Within DFT (PBEsol), tetragonal InGeSbTe4 (I-4m2) (on the lattice of GaGeSbTe4) is found to have a density of states N(E) averaged over approximately EF ± 0.2 eV of 0.369 states/eV per atom. Within EAM (force field), orthorhombic Fe8Co5Pd3 (Cmm2) (remark: doubtful: it relaxed to a cell whose proportions differ from the given one's by over 8%) is found to have a polycrystalline shear modulus in the Voigt-Reuss-Hill approximation of 61.40 GPa and a VRH Young's modulus of 165.6 GPa. Within revPBE, cubic Ti (Im-3m) is found to have a density of states N(E) averaged over approximately EF ± 0.2 eV of 2.388 states/eV per atom, a Fermi-surface average of vF of 2.840 10⁵ m/s and an energy relative to fcc of 57.91 meV atom⁻¹. Within DFT (PBEsol), NiCuSe2S2 (P2/m) (+0.5% uniaxial strain along [001]) is found to have a calculated VBM–CBM gap of 0.0 eV. rhombohedral Pb2Cd2SnTe5 (R3m) was studied in PET-OMAD-S (machine-learned potential), where its formation energy from the elements equals -0.3 eV per atom. cubic MoRu2Al (Fm-3m) (on the lattice of NbRu2Al) was studied in PET-OMat-S (machine-learned potential), where its polycrystalline shear modulus in the Voigt-Reuss-Hill approximation equals 57.49 GPa, its VRH Young's modulus equals 156.8 GPa, its C11 equals 237.6 GPa, its C12 equals 169.4 GPa, its C44 equals 81.60 GPa and its ν_VRH equals 0.364. A two-dimensional crystal of ordered Cd0.5Zn0.5F2 (+3.6% uniaxial strain along a shortest lattice vector, other dimensions held) was studied in DFT (PBEsol), where its electron affinity equals 4.8 eV. cubic Rh (Fm-3m) (at 3 GPa) was studied in DFT (PBEsol), where its a-axis length equals 3.767 angstrom, its calculated density equals 12.79 g cm⁻³, its average nearest-neighbor distance equals 2.664 angstrom, its minimum distance from Rh to its nearest neighbors equals 2.664 angstrom, its longest Rh–neighbour distance in the first coordination sphere equals 2.664 angstrom and its (V − V0)/V0 equals -0.987 %. In experiments on Rh (Fm-3m) at ambient pressure, the density is 12.41 g/cm³ (wrought metal). In experiments on Rh (fcc, Fm-3m) at ambient pressure, a = 3.804 Å (298 K). monoclinic LuAlO3 (C2/m) (at 6 GPa) was studied in DFT (PBE), where its longest O–neighbour distance in the first coordination sphere equals 2.374 angstrom and its (V − V0)/V0 equals -4.082 %. Within DFT (PBE), orthorhombic ordered Sn0.5Ge0.5 (Fmmm) is found to have a density of states N(E) averaged over approximately EF ± 0.2 eV of 0.401 states/eV per atom and a Fermi-surface average of vF of 8.829 10⁵ m/s. Within DFT-LDA, NaCl-type InAs (-0.8% uniaxial strain along [110]) is found to have a calculated VBM–CBM gap of 0.0 eV. Experiment gives unstrained InAs (phase not stated) a band gap of 0.36 eV (300 K, thermal band gap). trigonal MgZnAsCl (P3m1) (at 3 GPa) was studied in hybrid DFT (HSE06), where its calculated smallest direct gap equals 0.576 eV. rhombohedral Hf2CN (R-3m) (+1% biaxial strain in the (0001) plane, other dimensions held) was studied in DFT (PBE), where its density of states N(E) averaged over approximately EF ± 0.2 eV equals 0.218 states/eV per atom and its Fermi-surface average of vF equals 9.106 10⁵ m/s. cubic VFe2Al (Fm-3m) (-4.5% uniaxial strain along [001]) was studied in DFT (PBEsol) (remark: without LO-TO splitting), where its highest Γ-point phonon frequency equals 428 1/cm. rhombohedral ordered Hg0.5Cd0.5Te (R3m) was studied in DFT-LDA (remark: doubtful), where its density of states N(E) averaged over approximately EF ± 0.2 eV equals 0.068 states/eV per atom. Within DFT (PBE), a two-dimensional crystal of Sb8Se6Te5S (+3% biaxial strain in its plane) is found to have an orientationally averaged effective hole mass (harmonic average) of 0.279 m₀. tetragonal ordered Sc0.5Al0.5N (P4/mmm) (+0.8% biaxial strain in the (110) plane) was studied in DFT (PBEsol) (remark: without LO-TO splitting), where its highest Γ-point phonon frequency equals 613 1/cm. TiPt2CoSi4 (Pm) (+0.75% uniaxial strain along [010]) was studied in DFT (PBE), where its density of states N(E) averaged over approximately EF ± 0.2 eV equals 0.378 states/eV per atom, its strain-induced change in total energy equals 0.227 meV atom⁻¹ and its uniaxial stress σ (positive in tension) equals 0.939 GPa. orthorhombic Ga2AlN2Sb (Imm2) was studied in PET-MAD-S 1.6 (machine-learned potential) (remark: doubtful: it relaxed to a cell whose proportions differ from the given one's by over 8%), where its lowest zone-center optical phonon frequency (negative if imaginary) equals 50.04 1/cm. tetragonal Pb2HfTiO6 (P4/mmm) was studied in revPBE, where its orientationally averaged effective hole mass (harmonic average) equals 0.456 m₀. tetragonal Ta5Si3 (+2.4% biaxial strain in the (001) plane) was studied in PET-OMAD-S (machine-learned potential), where its strain-induced change in total energy equals 21.17 meV atom⁻¹ and its mean in-plane stress (negative in compression) equals 8.689 GPa. cubic ZnAl2O4 (Fd-3m) (on the lattice of ZnGa2O4) was studied in DFT (r2SCAN), where its calculated VBM–CBM gap equals 4.1 eV. rhombohedral Ag3BiSe3 (R3c) was studied in DFT (PBE), where its atomic volume equals 26 Å^3/atom. Within rVV10, 1T-NbSe2 (P-3m1) (on the lattice of CrSe2) is found to have an average nearest-neighbor distance of 2.619 angstrom and an average Nb-site bond length (6 nearest neighbors) of 2.619 angstrom. orthorhombic HfVO4 (Pmn21) was studied in DFT-LDA (remark: doubtful: it includes the strain energy of another functional's geometry), where its formation energy from the elements equals -3.2 eV per atom. Within DFT (PBEsol), cubic LaAgO3 (Pm-3m) is found to have a density of states N(E) averaged over approximately EF ± 0.2 eV of 0.172 states/eV per atom. hexagonal TaCo (P-6m2) was studied in DFT (PBE) (remark: doubtful), where its magnetic moment per atom equals 0.4 Bohr magnetons per atom. η2-AlCu (C2/m) (+0.8% uniaxial strain along [100]) was studied in DFT (PBEsol), where its longest Cu–neighbour distance in the first coordination sphere equals 2.754 angstrom and its average Poisson strain equals -0.181 %. Within DFT (PBEsol), trigonal Mg3Zn2CdS3Se3 (P31m) (+2.4% uniaxial strain along [0001], other dimensions held) is found to have an average nearest-neighbor distance of 2.428 angstrom, a minimum distance from Se to its nearest neighbors of 2.453 angstrom and a longest Se–neighbour distance in the first coordination sphere of 2.637 angstrom. Within PET-OMAD-S (machine-learned potential), tetragonal Sc3B2N5 (I4/mmm) is found to have a formation energy from the elements of -0.6 eV per atom. Within PBEsol+D3(BJ), trigonal Se (P3221) (-1.6% biaxial strain in the (10-10) plane) is found to have an atomic volume of 22 Å^3/atom. When unstrained Se (P3221) is measured, the volume is 27.10 Å³/atom (diffraction). Within DFT (PBE), rhombohedral Li8VO6 (R-3) is found to have a formation energy from the elements of -2.0 eV per atom.